Calculated properties

crystal  symmetry  case  experimental value  method  remark  result
rock-salt neptunium monotelluride  -  -  -  r2SCAN  -  net spin moment 2.28 μ_B/atom
BaAg₂IrF₈  P2/m  under biaxial strain of +4.5% in the (100) plane, other dimensions fixed  -  PBEsol  -  calculated band gap 0.00 eV
Ta₂Re₄W  C2/m  -  -  r²SCAN+SOC  -  cell volume per atom 15.7 Å3/atom
FeTi2Si2  P4/mbm  +1.5% biaxial strain in the (100) plane  -  BEEF-vdW  -  average DOS within approximately ±0.2 eV of the Fermi level 0.594 states/eV per atom; degree of spin polarisation around EF -9.00 %; largest local spin magnetic moment μ_spin 1.012 Bohr magnetons
Ba2CaMoO6  I4/m  -  Ba2CaMoO6 (Fm-3m): volume = 14.71 Å³/atom (diffraction)  r2SCAN  -  cell volume per atom 14.8 Å3/atom
InAlP₂  P4̄m2  uniaxially strained by +3% along [001]  In0.5Al0.5P (zincblende random alloy, F-43m): smallest direct gap = 2.6 eV (film, low-temperature optical absorption)  GW (G0W0 from PBE)  -  calculated band gap 2.11 eV
Hf2ZrTaW4Si4  Amm2  -  -  HSE06  -  calculated band gap 0.00 eV
BiAsSb₂S₃Te₃  Pm  in the unit cell of ScBiSb₂S₃Te₃  -  rev-vdW-DF2  doubtful  optical absorption threshold at 10 per micron 0.962 eV
MgVO₂  C2/m  -  -  HSE06  -  largest local spin magnetic moment μ_spin 2.567 Bohr magnetons
germanium(IV) selenide  P2₁/c  -  -  HSE06+D3  -  ⟨dNN⟩ (Ge site, 4-fold coordination) 2.364 angstrom
lanthanum monobismuthide  P4/mmm  -  -  LDA  doubtful  average DOS within approximately ±0.2 eV of the Fermi level 0.503 states/eV per atom; Fermi-surface average of vF 3.466 10⁵ m/s
Ru₅Pt₄  I4/mmm  -  -  HSE06  -  calculated band gap 0.00 eV